Formula & Space group & System & measured & Functional & Remark & Result \\
\hline
Hg$_{4}$MgSeTe$_{4}$ & I-4, No. 82 & - & - & SevenNet-l3i5 (machine-learned potential) & without LO-TO splitting & highest-frequency Γ mode without LO–TO splitting 230 cm⁻¹ \\
silver scandium tantalum oxide (AgScTa$_{2}$O$_{7}$) & P4/mmm, No. 123 & - & - & DFT-PBEsol & - & V/N 14 A^3/atom \\
Ba2SrTi3O9 & Amm2 & +1.6% biaxial strain in the (001) plane & - & PET-OMAD-S (machine-learned potential) & - & strain energy 6.458 meV per atom; mean in-plane stress (negative in compression) 5.049 GPa \\
BaSrFeBiO6 & F-43m & at 6 GPa & - & optB86b-vdW & not the ground state & largest on-site spin moment 2.386 μ_B \\
In$_{4}$Se$_{3}$S & - & two-dimensional crystal & - & DFT (r2SCAN) & doubtful & orientationally averaged effective hole mass (harmonic average) 3.950 m_e \\
Si$_{2}$CGe & Cm, No. 8 & shear strain of +2.4% between the [010] and [001] directions & - & DFT-PBEsol & - & mean density of states in a window of roughly ±0.2 eV centred on E$_{F}$ 0.135 states/eV per atom; strain energy 1.976 meV per atom; τ 1.736 GPa \\
diaspore-type HScO$_{2}$ & - & - & bulk modulus = 101 GPa (powder, in situ X-ray diffraction to 4.12 GPa) & SevenNet-0 (machine-learned potential) & - & bulk modulus K 95 GPa \\
Ta3Zr2N5 & R-3m & - & - & DFT-PBE & - & mean density of states in a window of roughly ±0.2 eV centred on E$_{F}$ 0.404 states/eV per atom \\
Ga$_{2}$SeTe$_{2}$ & - & two-dimensional crystal & - & HSEsol & doubtful: this k-mesh is coarse for a metal & E$_{vac}$ − E$_{F}$ 5.2 eV \\
1T-titanium diselenide & - & -2% equibiaxial strain in (0001) & - & r2SCAN+D3(BJ) & - & frequency of the lowest Γ-point optical mode (negative values denote imaginary frequencies) 146.2 cm⁻¹ \\
calcium palladium oxide (Ca$_{4}$PdO$_{6}$) & R-3c, No. 167 & -3.6% equibiaxial strain in (0001) & - & AM05 & - & theoretical band gap 1.8 eV \\
ScAl$_{4}$BN$_{6}$ & Cm, No. 8 & at 3 GPa & - & DFT-PBE & - & lattice parameter a 11.22 Å; cell parameter along the b axis 3.129 Å; unit cell dimension c 7.240 Å; ρ$_{calc}$ 3.317 g cm⁻³; mean NN distance 1.795 Å; mean bond length between the Sc site and its 4 nearest neighbours 2.041 Å \\
MnFeNi$_{2}$ intermetallic & Pmmm, No. 47 & - & - & PW91 & - & V/N 11 A^3/atom \\
carbon dioxide & P6$_{2}$22, No. 180 & - & - & SevenNet-l3i5 (machine-learned potential) & - & E − E(P6422) -2.29 meV per atom \\
Zn$_{6}$SeTe$_{5}$ & P3m1, No. 156 & - & - & Stillinger-Weber (force field) & - & second-order elastic constant C$_{44}$ 21.96 GPa; Poisson's ratio (Hill) 0.325; polycrystalline P-wave velocity 4.007 km s⁻¹; transverse elastic wave velocity in the polycrystal 2.041 km s⁻¹; Debye temperature derived from elastic moduli 225.9 K \\
magnesium rhodium phosphide (MgRhP$_{2}$) & R3m, No. 160 & - & - & DFT (LDA) & - & theoretical band gap 0.0 eV \\